Simulation summary

SnGe [P6̄m2], ε_[0001] = -2%, uniaxial by GFN1-xTB (tight binding) -> volume 28 Å³ per atom
CdZn2SSe2 [Cm] by LDA -> volume 22 Å³ per atom
V4N2AsSb [P-6m2] by r²SCAN -> volume 12 Å³ per atom
LuPdSn [P6̄2m] by GGA-PBEsol -> volume 20 Å³ per atom
sodium hexasulfide [Imm2] by GGA-PBEsol -> volume 22 Å³ per atom
ZrIn₂Ga [I4/mmm] by TPSS -> volume 20 Å³ per atom
LuAlTa2O8 [Imm2] by HSE06 -> volume 12 Å³ per atom
Ti₃GeO₈ [Pmmm] by r²SCAN -> volume 10 Å³ per atom
black orthorhombic caesium lead iodide, ε_[100] = -1.6%, uniaxial by GGA-PBEsol -> volume 44 Å³ per atom [experiment: unstrained CsPbI3 (Pnma): volume = 44.51 Å³/atom (295 K, diffraction)]
Cu2Te2S [C2/m], -1.5% biaxial strain in the (001) plane by vdW-DF-cx -> volume 22 Å³ per atom
Ti₂NbMoSi₄ [Pmm2] by PET-OMat-S (machine-learned potential) -> volume 15 Å³ per atom
CV₂ [P3̄m1] by MS0 -> volume 11 Å³ per atom [experiment: CV2 (Pbcn): volume = 10.99 Å³/atom (diffraction)]